Computed values

## BeAg2TiSe4 [I-4, no. 82]
r2SCAN+rVV10 results
mean atomic volume: 23.0 A^3/atom

## KNaLi2Be4SbP3 [Cm, no. 8]
DFT (r2SCAN) results
mean atomic volume: 17.8 A^3/atom

## YCu4Zn2 [I4/mmm, no. 139]
BLYP results
DOS within ~0.2 eV of E_F: 0.461 states/eV per atom

## HfO2 [C2/m]
TPSSh results
calculated smallest direct gap: 6.015 eV
observed: HfO2 (phase not stated): smallest direct gap 5.9 eV

## Zr2PdBi3 [P-4m2], on the lattice of Zr2PdSb3
hybrid DFT (HSE06) results
DOS within ~0.2 eV of E_F: 0.400 states/eV per atom

## Mo3TiC2Sn2 [P3m1]
TM results
calculated E_g: 0.00 eV

## ZrBiSe [Immm, no. 71], lattice fixed to that of ZrSbSe
DFT (LDA) results
remark: without LO-TO splitting
highest phonon wavenumber at q = 0 (without LO–TO splitting): 242 cm-1

## Rh3Ag [Cmmm, no. 65]
hybrid DFT (HSE06) results
calculated E_g: 0.00 eV

## NaGaS2 [P-3m1, no. 164]
GW (G0W0 from HSE06) results
calculated E_g: 3.19 eV

## Rb2HfCl2Br4 [C2/m, no. 12]
DFT (r2SCAN) results
calculated density: 4.141 g/cm^3
mean nearest-neighbour distance: 2.741 Å
cell parameter a: 12.78 Å
lattice parameter b: 7.554 Å
unit-cell edge length c: 7.660 Å
β (conventional cell): 126.7 °

## Mg2NBr [R3m, no. 160]
RS-DDH results
calculated smallest direct gap: 3.276 eV

## HfSiO4 [I4_1/amd, no. 141], -1% (100) biaxial strain
DFT (r2SCAN) results
min. optical phonon freq. at Γ (imag. as negative): 131.7 cm-1
lattice thermal conductivity (κ_xx + κ_yy + κ_zz)/3 at 300 K: 22.03 W m-1 K-1
in-plane (⊥ c) lattice thermal conductivity at 300 K: 21.66 W m-1 K-1
c-axis component of the lattice thermal conductivity tensor at 300 K: 22.78 W m-1 K-1
directionally averaged lattice thermal conductivity at 300 K without isotope scattering: 22.18 W m-1 K-1
observed: unstrained HfSiO4 (I41/amd): thermal conductivity 11 W/(m K) (polycrystal, 295 K), thermal conductivity 13.3 W/(m K) (polycrystal, 97.6% dense, 303 K, laser flash and hot disk)

## RbNaCaH4 [I4mm]
RPA@r2SCAN results
enthalpy of formation: -0.34 eV/atom

## Rb3ZnF6 [P-1]
DFT (PBEsol) results
min. optical phonon freq. at Γ (imag. as negative): 39.04 cm-1

## Hf2ZrSnSe8 [P3m1, no. 156]
DFT (LDA) results
remark: doubtful: the gap is so narrow that the bands may be inverted
m_e*: 0.44 m₀

## InGaAl2Sb3As [Cm, no. 8]
HSE12s results
calculated E_g: 1.09 eV

## SnWPt2S4Se4 [C2/m, no. 12]
GAM results
DOS within ~0.4 eV of E_F: 0.336 states/eV per atom

## SrNiGeN [P4/nmm]
DFT (r2SCAN) results
intrinsic resistivity at 300 K: 42.9 μΩ-cm

## Sn8GeSi [I-4, no. 82]
DFT (PBEsol) results
K_0: 47 GPa

## InGaAl3P5 [R3m, no. 160]
DFT (PBEsol) results
enthalpy of formation: -0.45 eV/atom

## Ti3Mo2 [I4/mmm]
DFT (LDA) results
enthalpy of formation: -0.08 eV/atom

## SrGeNb2O8 [C2/m, no. 12]
DFT (LDA) results
calculated smallest direct gap: 4.090 eV

## Ti3ZnCo2 [P4/mmm]
PET-OMat-S (machine-learned potential) results
min. optical phonon freq. at Γ (imag. as negative): 85.38 cm-1

## Mg4HgSe2Te3 [Imm2, no. 44], lattice fixed to that of Mg4MnSe2Te3
hybrid DFT (HSE06) results
calculated smallest direct gap: 1.995 eV